Computed values

LiNbO3-type magnesium metatitanate (R3c, #161) | LDA | calculated band gap: 3.4 eV [observed: MgTiO3 (R-3): band gap 3.7 eV (298 K)]
trigonal ZnHgSe2 (P-3m1, #164) | rev-vdW-DF2 | calculated band gap: 0.3 eV
monoclinic SnGe3Se4 (Pm, #6) | rev-vdW-DF2 | calculated band gap: 0.6 eV
CdZnTe2 (P3m1) | PBE0 | calculated band gap: 2.1 eV
Ti2Si3C5 (P3m1), +1% uniaxial strain along [0001], other dimensions held | r2SCAN | calculated band gap: 1.4 eV
trigonal Ga4Se3S (P3m1, #156), +2% isotropic strain within the (0001) plane | GW (G0W0 from PBE) | calculated band gap: 1.2 eV
rhombohedral TaZrCSi (R3m, #160), under 16 GPa pressure | PBE | calculated band gap: 0.0 eV
Os2HgZn4Ga (R-3m) | RPBE | calculated band gap: 0.0 eV
Ta3NbTi2C6 (C2) | r2SCAN | calculated band gap: 0.0 eV
monoclinic MoW3S2Se6 (Pm, #6) | HSE06@PBE | calculated band gap: 1.2 eV
cubic NbPbCaKO6 (F-43m, #216) | PBEsol | calculated band gap: 1.7 eV
trigonal HgCdMgSe3 (P3m1, #156), -1.6% isotropic strain within the (11-20) plane | HSE06@PBE | calculated band gap: 1.0 eV
tetragonal Ti2CaSrO6 (P4/mmm, #123), under 7.5 GPa pressure | PBEsol | calculated band gap: 1.9 eV
ReWS3Se, 2D form, uniaxially strained in-plane by +1.5%, normal to a shortest lattice vector | rev-vdW-DF2 | calculated band gap: 0.0 eV
orthorhombic Zr2HfGeS8 (Pmm2, #25) | RPBE | calculated band gap: 0.3 eV
orthorhombic Ga5P2As3 (Imm2, #44) | PBEsol | calculated band gap: 0.9 eV [observed: GaAs0.6P0.4 (alloy, F-43m): band gap 1.91 eV (300 K)]